Calculated properties

According to r2SCAN, Y2CoInC (space group P4/mmm) has a formation energy per atom of -0.42 eV/atom. According to r2SCAN, Sc3BiP2 (space group P63/mmc) has a 11 component of the elastic stiffness tensor in Voigt notation of 129 GPa, a 12 component of the elastic stiffness tensor in Voigt notation of 63.6 GPa, a 13 component of the elastic stiffness tensor in Voigt notation of 65.2 GPa, a 33 component of the elastic stiffness tensor in Voigt notation of 147 GPa and a 44 component of the elastic stiffness tensor in Voigt notation of 69.2 GPa. At the r2SCAN level, LiLuP4O12 (space group C2/c) shows a P–O nearest-neighbor distance of 1.49 Å, a Li–O nearest-neighbor distance of 1.97 Å and a Lu–O nearest-neighbor distance of 2.24 Å. At the r2SCAN level, YAl2Sn (space group P4/mmm) shows a V_zz at the Y nucleus of -1.01 ×10²¹ V/m², an asymmetry parameter of the electric field gradient at Y of 0.00, a V_zz at the Al nucleus of 2.11 ×10²¹ V/m², an asymmetry parameter of the electric field gradient at Al of 0.59, an unsigned quadrupole coupling constant (QCC) of Al of 7.50 MHz and a maximum aluminum nuclear quadrupole resonance (NQR) frequency of 2.12 MHz. According to r2SCAN+rVV10 shifted to the HSE06 gap, C4H10Cl2FeN2 (space group C2/c) has a refractive index at 589 nm in a direction 17° from the a axis of 1.62, a n (E ∥ b, λ = 589 nm) of 1.63 and a refractive index (589 nm, 16° from c) of 1.66. According to r2SCAN, MnPt3Zn4 (space group I4/mmm) has an on-site magnetic moment m_Mn of 3.89 μB. According to r2SCAN+rVV10, Sr3SiO (space group Imma) has an electron effective mass for density of states calculations of 0.31 m_0, a 300 K effective density of conduction-band states N_C of 4.3e+18 cm⁻³, an energy separation to the next conduction band of 0.00 eV, an effective mass (holes) of 0.20 m_0, a hole DOS effective mass of 0.24 m_0 and an effective density of states for holes at T = 300 K of 3e+18 cm⁻³. As measured, LaGaO3 (Pnma) has a quadrupole coupling of 2 MHz (for Ga, for ⁶⁹Ga, by solid-state NMR, on a powder). At the r2SCAN level, LaGaO3 (space group Imma) shows an unsigned quadrupole coupling constant (QCC) of Ga of 2.32 MHz and a maximum gallium nuclear quadrupole resonance (NQR) frequency of 1.16 MHz. According to r2SCAN, ScCo4Al3 (space group P4/mmm) has a Co–Al nearest-neighbor distance of 2.48 Å and a Sc–Co nearest-neighbor distance of 2.57 Å. At the r2SCAN shifted to the HSE06 gap level, Mg5CrS6 (space group C2/m) shows a refractive index n (λ → ∞) of 2.22, a clamped-ion dielectric permittivity ε(∞) of 4.92, a real refractive index (589 nm) of 2.33, a long-wavelength Δn of 0.012, a birefringence (λ = 589 nm) of 0.048 and an energy at which direct absorption first reaches 1 per micrometre of 2.20 eV. According to r2SCAN+rVV10, Hg2InBi5 (space group Cm) has a Bader volume averaged over Hg sites of 28.4 Å³, a Bader volume averaged over In sites of 26.0 Å³ and a Bader volume averaged over Bi sites of 31.6 Å³. At the r2SCAN level, Mg4Rh5Ge (space group P4/mmm) shows a Rh–Ge nearest-neighbor distance of 2.57 Å and a Mg–Rh nearest-neighbor distance of 2.64 Å.